First-principles data

WC run on CeOS in F-43m (remark: doubtful) finished: conduction-band effective mass = 3.73 m0
r²SCAN run on beta-Si3N4 in P63/m finished: conduction-band effective mass = 0.50 m0; vs lab value: Si3N4 (amorphous): electron mass 0.5 m_e (film, approximate value)
PBE run on Al5PAs2Sb2 in Imm2, in the unit cell of Ga5PAs2Sb2 finished: conduction-band effective mass = 0.36 m0
PBEsol run on In2GaP3 in P3m1, under biaxial strain of +1.5% in the (0001) plane finished: conduction-band effective mass = 0.07 m0
GFN1-xTB (tight binding) run on AlB5N6 in Amm2 (remark: doubtful: it relaxed to a cell whose proportions differ from the given one's by over 8%) finished: conduction-band effective mass = 1.28 m0
PBE run on ScTaCl8 in P2, shear strain of +4.5% between the [010] and [100] directions finished: conduction-band effective mass = 2.74 m0
PBE+D3(BJ) run on Ga8Te2Se5S in P3m1, -1% uniaxial strain along [11-20] finished: conduction-band effective mass = 0.12 m0
PBEsol run on W2MoS6, freestanding sheet, under an in-plane biaxial strain of +0.5% finished: conduction-band effective mass = 0.37 m0
LDA run on Ge5STe4 in Cm, biaxially strained by +2.4% in the (001) plane, cell otherwise fixed finished: conduction-band effective mass = 0.24 m0
PBE run on cubic perovskite SrTiO3, uniaxial [110] strain of +2.4%, laterally clamped finished: conduction-band effective mass = 0.59 m0; vs lab value: SrTiO3 (Pm-3m): electron mass 1.5 mₑ (a cyclotron mass, at a low temperature, by quantum oscillations, on electron-doped single crystals)
optB88-vdW run on Ge3Si3N8 in P-6, +0.5% biaxial strain in the (0001) plane finished: conduction-band effective mass = 0.36 m0
rSCAN run on SnO in Pmn21, uniaxial [001] strain of +2%, laterally clamped finished: conduction-band effective mass = 0.33 m0
LDA run on WMoSe2Te2 in P3m1 finished: conduction-band effective mass = 0.46 m0
PBE run on PbZrO3 in Amm2, biaxially strained by +2% in the (001) plane, cell otherwise fixed finished: conduction-band effective mass = 0.37 m0
LDA run on TiSiC2 in P3m1 (remark: doubtful) finished: conduction-band effective mass = 0.81 m0
PBEsol+D3(BJ) run on cuprite Cu2O finished: conduction-band effective mass = 0.90 m0; vs lab value: electron mass 0.96 m_e
optB88-vdW run on Ba2ScNbO6 in P4/mmm, under biaxial strain of -1% in the (001) plane (remark: doubtful) finished: conduction-band effective mass = 0.44 m0
PBEsol run on Y2ScIn3N6 in C2, +1.6% uniaxial deformation along [001] finished: conduction-band effective mass = 0.17 m0
mBJ run on SnGe2SiO8 in Imm2, 12 GPa finished: conduction-band effective mass = 0.35 m0
PBEsol run on BaSrZr2O6 in P4/mmm finished: conduction-band effective mass = 0.48 m0
PBE run on LuGaAl2O6 in R3 finished: conduction-band effective mass = 0.35 m0
rev-vdW-DF2 run on SnGeS2 in Pmn21 (remark: doubtful) finished: conduction-band effective mass = 0.25 m0
AM05 run on Li3CuB4C4 in P2/m (remark: doubtful: the gap is so narrow that the bands may be inverted) finished: conduction-band effective mass = 0.19 m0
PW91 run on PbMg2SeTe2 in Imm2 (remark: doubtful) finished: conduction-band effective mass = 0.35 m0
PBE+D4 run on CaCd2ZnO4 in Pm finished: conduction-band effective mass = 0.18 m0
revPBE run on Ba2TiSnO6 in Pmm2, 12 GPa finished: conduction-band effective mass = 1.05 m0
PBE run on Li2TaNbO6 in R3 (remark: doubtful) finished: conduction-band effective mass = 2.54 m0
LDA run on Ge5SiP6 in Cm (remark: doubtful: the gap is so narrow that the bands may be inverted) finished: conduction-band effective mass = 0.27 m0
PBE+D3 run on RbNaPb2Cl6 in P4/mmm, 6 GPa finished: conduction-band effective mass = 0.44 m0
PBEsol run on BaMg2P2 in P-3m1, under biaxial strain of +1.5% in the (0001) plane finished: conduction-band effective mass = 0.38 m0
PBE+D3(BJ) run on gamma-P3N5 in Imm2, under biaxial strain of -3.6% in the (001) plane finished: conduction-band effective mass = 1.26 m0
PBEsol run on α-BiB3O6, under biaxial strain of +1.5% in the (100) plane finished: conduction-band effective mass = 0.97 m0